Simulation summary

Ir3PtB4 [P63/mmc] | r²SCAN | volume 10.6 Å³/atom
trigonal KNaCaSn [P-3m1] | r²SCAN | volume 36.4 Å³/atom
hexagonal IrBe2 [P-62m] | r²SCAN | volume 10.0 Å³/atom
tetragonal VTcO4 [I4_1md] | r2SCAN+U | volume 10.5 Å³/atom
trigonal CuNCl [P3m1] | r2SCAN+D3 | volume 19.3 Å³/atom
FeTiO3 [C2/c] | r2SCAN+U | volume 10.8 Å³/atom; vs expt.: FeTiO3 (R-3): volume = 10.53 Å³/atom (diffraction)
trigonal NaNiInF6 [P321] | r2SCAN+U | volume 13.1 Å³/atom
rhombohedral LuAuO2 [R-3m] | GGA-PBE | volume 16.1 Å³/atom
CaRuRhZn3 [P6/mmm] | r²SCAN | volume 16.7 Å³/atom
monoclinic Sr3Sm2Zr4F28 [P2_1/c] | PBE0 | volume 20.4 Å³/atom
tetragonal Rb3Mn2CAs2 [I4/mmm] | r²SCAN | volume 26.5 Å³/atom
orthorhombic Sc6RuRhAl [Immm] | r²SCAN | volume 20.7 Å³/atom